DFT results

PBE gives GaAlPSb in R3m a frequency of the lowest Γ-point optical mode (negative values denote imaginary frequencies) of 70.85 cm^-1.
MACE-MPA-0 (machine-learned potential) predicts that Cu2InGaO4 in P-3m1 (at 12 GPa) has a mean atomic volume of 11.9 A^3/atom.
SevenNet-l3i5 (machine-learned potential) predicts that Pd3Cu3Sn2 in No. 25 has a formation energy per atom of -0.29 eV per atom.
PET-OMAD-S (machine-learned potential) predicts that LaY in No. 187 (+2.4% biaxial strain in the (0001) plane) has a mean atomic volume of 33.7 A^3/atom.
PET-OMat-S (machine-learned potential) predicts that W2CoNi in No. 123 (remark: not the ground state; without LO-TO splitting) has a highest-frequency Γ mode without LO–TO splitting of 227 cm^-1.
Vashishta (force field) predicts that alpha-quartz SiO2 in P3121 (-0.5% biaxial strain in the (0001) plane) (remark: without LO-TO splitting) has a highest-frequency Γ mode without LO–TO splitting of 582 cm^-1. When unstrained SiO2 (P3221) is measured, the highest zone-centre phonon is 1157 cm⁻¹ (1.5 K, infrared reflectivity fit).
PBEsol gives Ta4C3N in No. 42 a Fermi-level density of states of 0.619 states/eV per atom.
PBEsol+SOC predicts that a 2D sheet of ScSbS3 has an average electron effective mass of 0.29 m_0.
HSE06@PBE predicts that Zn2STe in P3m1 has a computed lowest direct band-gap energy E_dir of 1.110 eV.
PBE0@PBE predicts that LiAgF2 in No. 31 has a computed lowest direct band-gap energy E_dir of 4.236 eV.
PBE predicts that InGaO3 in No. 194 has a static dielectric constant ε0 of 13.3.
PBE predicts that Ga2AlP2As in No. 156 (-2.4% biaxial strain in the (0001) plane) has an average electron effective mass of 0.35 m_0.
GW (G₀W₀@PBE) predicts that SnO2 (tin(IV) oxide) in No. 137 has a computed lowest direct band-gap energy E_dir of 1.583 eV. In the lab, SnO2 (rutile, P42/mnm) shows a band gap of 3.5 eV.
PBEsol gives Si2CGe in No. 31 (+1.5% biaxial strain in the (001) plane, other dimensions held) a mean distance to the closest neighbouring atom of 2.044 angstrom, a shortest bond length from C to its first coordination sphere of 1.938 angstrom and a longest C–neighbour distance in the first coordination sphere of 1.999 angstrom.
PBEsol predicts that wurtzite zinc monosulfide (+2.4% uniaxial strain along [11-20]) has a cell parameter a of 3.779 angstrom, a lattice constant c of 6.182 angstrom, a density of 4.164 g/cm³, a mean distance to the closest neighbouring atom of 2.322 angstrom, a shortest bond length from S to its first coordination sphere of 2.322 angstrom and a longest S–neighbour distance in the first coordination sphere of 2.333 angstrom. Experiment gives unstrained ZnS (wurtzite 2H, P63mc) a density of 4.089 g/cm³ (X-ray density). Experiment gives unstrained ZnS (wurtzite, P63mc) a = 3.814, c = 6.258 Å (298 K).
SevenNet-l3i5 (machine-learned potential) gives RuSi (ruthenium monosilicide) in No. 198 (on the lattice of CoSi) (remark: without LO-TO splitting) a highest-frequency Γ mode without LO–TO splitting of 464 cm^-1.